Calculated properties

Zn2SSe (P-4m2) | r²SCAN | lowest optical phonon at the zone centre (negative if imaginary): 64.23 cm⁻¹ | mean electronic relative permittivity: 5.916 | long-wavelength refractive index (mean over directions): 2.432 | birefringence (extraordinary less ordinary index): -0.006
Sr4Mn4SnGe3 (I4mm) | PBEsol (remark: not the ground state) | density: 5.316 g/cm³ | mean distance to the nearest neighbour: 2.782 Å | lattice constant a: 6.214 Å | lattice constant c: 14.67 Å | mean distance from Sn to its 4 nearest neighbours: 2.734 Å | mean distance from Ge to its 4 nearest neighbours: 2.538 Å
vanadium chromium boride VCr₃B₂ (Fmm2), +1.6% axial strain in the [001] direction | vdW-DF3-opt2 | volume: 9.6 Å³/atom
B-type Y₂O₃, +2.25% axial strain in the [100] direction | SevenNet-0+D3(BJ) (machine-learned potential) (remark: without LO-TO splitting) | top optical phonon: 591 cm-1; vs measured: unstrained Y2O3 (Ia-3): highest zone-centre phonon = 592 cm⁻¹ (powder, Raman)